Calculated properties

HfNiBi [Pmma] | r2SCAN, for its lowest face | surface energy: 0.08 J/m² | work function: 4.18 eV
LaAuZnP2 [P3m1] | r²SCAN | net magnetic moment: 0.0 μB per atom
GaAl2N3 [Cm] | DD-r2SCANH with spin-orbit coupling | calculated band gap: 5.5 eV [experiment: GaAl2N3 (alloy, P63mc): band gap = 4.87 eV (film, optical transmittance and reflectance)]
Zr2PbN [P63/mmc] | r2SCAN+rVV10 | volume: 18 Å³ per atom
Cu2ZrSn [P6_3/mmc] | r²SCAN | density: 8.31 g/cm³ | energy above competing phases: 15 meV/atom | cohesive energy: 4.49 eV/atom | states at Fermi level: 0.17 per eV per atom
InGaTe3 (010) surface [Cc] | the study of adsorption in HSE06+D4 (starting from r2SCAN's structures) | adsorption energy of CO by HSE06+D4: -0.37 eV
K2Ba3Br8 [C2], no spin | r²SCAN | density: 3.94 g/cm³ | cohesive energy: 3.75 eV/atom
Ni2GaO4 [Fd-3m] | r²SCAN | net magnetic moment: 0.4 μB per atom
Ba3In2O6 (101) surface [I4/mmm] | r²SCAN | semilocal ionisation energy: 4.42 eV | semilocal electron affinity: 3.02 eV
Ni16Sn15AsO48 [R3] | r2SCAN+U | volume: 11 Å³ per atom
Ca8Ta11NbO38 [P2] | r2SCANh | calculated band gap with spin-orbit coupling: 4.08 eV | density: 6.33 g/cm³ | energy above competing phases: 119 meV/atom
BaSr7Cu8F32 [I422] | r2SCAN+U (remark: the magnetic order is undecided) | net magnetic moment: 0.0 μB per atom
FeSb2Se4 (10-14) surface [R-3m] | r2SCAN+rVV10 | surface energy: 0.3 J/m²
In8BiAs7 [F-43m] | r2SCAN+rVV10 | elongation of the equilibrium shape: 1 | flatness of the equilibrium shape: 1 | share of the equilibrium shape on its main form of face: 89 % | mean surface energy of the equilibrium shape: 0.629 J/m² | formation energy of a 5 nm particle: -0.147 eV per atom | sphericity of the equilibrium shape: 0.93
CsSrP [Pnma] | r²SCAN | volume: 35 Å³ per atom
Ti4Ta2C5 [C2/m], silicon in an interstitial position | r²SCAN | binding energy of one added Si atom: -2.57 eV | volume that one added Si atom takes up: 12.7 Å³ | change of the cell's net moment with one Si atom added: 0.00 μB
K2P [R-3m] | QSGW with the vertex | band gap by QSGW with the vertex: 1.21 eV | least direct gap by QSGW with the vertex: 1.35 eV
yttrium gallium garnet (Y3Ga5O12), silicon at the gallium position | the study of a defect (r2SCAN, against HSE06's band edges) | defect's formation energy in mid-gap, under the growth that favours it: -1.24 eV
Ca2BiO2(PO4) [Cmc21] | r²SCAN | formation energy: -2.7 eV per atom
Zn2SnSiP4 [I-4], lithium at the zinc position | the study of a defect (r2SCAN, against HSE06's band edges) | defect's formation energy in mid-gap, under the growth that favours it: 0.32 eV
ordered Mg0.5Hg0.5F2 [P2_1/c] | r2SCAN+rVV10 | density: 6.79 g/cm³ | energy above competing phases: 39 meV/atom | cohesive energy: 3.73 eV/atom
Sc2Al3 (120) surface [Fdd2] | r2SCAN+rVV10 | surface energy: 1.6 J/m²
mu-Mo6Co7 | r²SCAN | bulk modulus: 236 GPa
Y2Pd4Zn3 (011) surface [Cmce] | r²SCAN | work function: 4.0 eV